Formula; Symmetry; System; Theory; Remark; Result; measured
Sn₃Si₂C₃; Fmm2; -; HSE06; -; density of states within about 0.2 eV of the Fermi level 0.325 states/eV per atom; -
lead scandium ruthenium oxide PbSc₂RuO₆; R3; (0001) biaxial strain, ε∥ = +2%, ε⊥ = 0; LDA; -; net moment 0.20 μB/atom; -
Sc2GaAl3N6; P3m1; -; PBEsol; -; elastic Debye temperature 901.4 K; -
MgAgZn intermetallic; I4mm; -; PET-OMAD-S (machine-learned potential); -; lowest optical phonon at the zone centre (negative if imaginary) 133.3 cm⁻¹; -
magnesium zinc selenide Mg₃Zn₄Se₇; R3; -; r²SCAN; -; volume 24.2 Å³/atom; -
CsRbTl₂Hg₂S₄; P2; -; PBEsol; -; "mean electronic relative permittivity 5.332; long-wavelength refractive index (mean over directions) 2.309"; -
SrHOBr; P63mc; -; HSEsol+SOC; -; "elastic constant C13 20.42 GPa; elastic constant C33 63.98 GPa; elastic constant C44 11.19 GPa; Poisson's ratio (Hill average) 0.316; longitudinal speed of sound in a polycrystal 3.888 km/s; transverse speed of sound in a polycrystal 2.015 km/s"; -
Ti2Nb2SeS; Imma; -; rev-vdW-DF2; -; density of states within about 0.4 eV of the Fermi level 0.658 states/eV per atom; -
Li3Te2; P4mm; -; r²SCAN; -; volume 24.6 Å³/atom; -
gold oxide AuO; P4₂/mmc; -; MACE-MPA-0 (machine-learned potential); -; lowest optical phonon at the zone centre (negative if imaginary) 91.93 cm⁻¹; -
Ga3AlNAs3; Amm2; -; HSE06; -; energy of formation -0.26 eV/atom; -
hafnium tin zirconium selenide Hf₂SnZrSe₈; P3m1; -; r²SCAN; doubtful: it includes the strain energy of another functional's geometry; energy of formation -1.28 eV/atom; -
Na₃PTe₄; I4̄3m; -; SevenNet-l3i5 (machine-learned potential); -; bulk modulus 17 GPa; -
AcCuTeO₆; P312; under +2.4% shear between [112̄0] and [0001]; PBEsol; -; lowest optical phonon at the zone centre (negative if imaginary) 91.51 cm⁻¹; -
eta-AuSn₄; Ccce; (010)-plane biaxial strain: +0.8%; r²SCAN; -; "density of states within about 0.2 eV of the Fermi level 0.411 states/eV per atom; energy relative to the unstrained cell 1.021 meV/atom; mean in-plane stress, positive in tension 0.594 GPa"; -
Sc2GeTe; P63/mmc; -; HSEsol; -; density of states within about 0.2 eV of the Fermi level 0.119 states/eV per atom; -
Cu2MnZrS4; Fmm2; -; WC; -; calculated band gap 0.95 eV; -
Ni2TiAl; Fm-3m; -; HSE06; -; "density of states within about 0.2 eV of the Fermi level 0.621 states/eV per atom; mean Fermi velocity 4.127 10⁵ m/s"; -
cinnabar-type CdTe; P3₁21; under uniaxial strain of +1% in the [11̄00] direction, other dimensions fixed; PET-MAD-S 1.6+D3(BJ) (machine-learned potential); -; lowest optical phonon at the zone centre (negative if imaginary) 25.02 cm⁻¹; -
SrTiP2O8; C2/m; -; r²SCAN; -; volume 12.9 Å³/atom; SrTiP2O8 (C2/c): volume 12.90 Å³/atom (293 K, diffraction)
ordered Zr₀.₂₅Ti₀.₇₅N; I4/mmm; -; SG4; -; density of states within about 0.2 eV of the Fermi level 0.420 states/eV per atom; -
TaRh₂Al intermetallic; I4/mmm; -; MACE-MPA-0 (machine-learned potential); -; volume 14.8 Å³/atom; -
La2Cr2O3Te2; I4/mmm; -; PBEsol; not the ground state; "density of states within about 0.2 eV of the Fermi level 0.540 states/eV per atom; spin polarisation near the Fermi level 15.80 %; shear modulus (Hill average) 34.20 GPa; Young's modulus (Hill average) 85.76 GPa; elastic constant C11 103.7 GPa; elastic constant C12 37.03 GPa"; -
CrCo₃ intermetallic; Pm3̄m; -; PBEsol; doubtful: a reported test of magnetic order or of stability may not show what is said of it; net moment 0.05 μB/atom; -
LiHg₂BSe₄; I4̄; (001)-plane biaxial strain: +1.5%; PBE0; -; lowest optical phonon at the zone centre (negative if imaginary) 32.45 cm⁻¹; -
VPd₇ intermetallic; I4/mmm; uniaxially strained by +1% along [110]; MEAM (force field); -; volume 14.6 Å³/atom; -
ordered Hf₀.₅Zr₀.₅B; P4/mmm; -; PBEsol; -; calculated band gap 0.00 eV; -
cubic perovskite BaFeO₃; -; at p = 3 GPa; HSE06; -; calculated band gap 0.00 eV; -
SrLaCuIn; F-43m; on the lattice of SrLaAuIn; HSE12s; -; "density of states within about 0.2 eV of the Fermi level 0.677 states/eV per atom; mean Fermi velocity 4.194 10⁵ m/s"; -
GaGeO₃; P3̄1m; under uniaxial strain of -3.6% in the [112̄0] direction, other dimensions fixed; MVS; -; calculated smallest direct gap 4.272 eV; -
chalcopyrite CdSnSb₂; -; -; r²SCAN; -; "elastic constant C44 27.16 GPa; Poisson's ratio (Hill average) 0.295; longitudinal speed of sound in a polycrystal 3.523 km/s; transverse speed of sound in a polycrystal 1.899 km/s; elastic Debye temperature 192.9 K"; -
V₂MnIr₃ intermetallic; P4/mmm; -; WC; -; net moment 0.44 μB/atom; -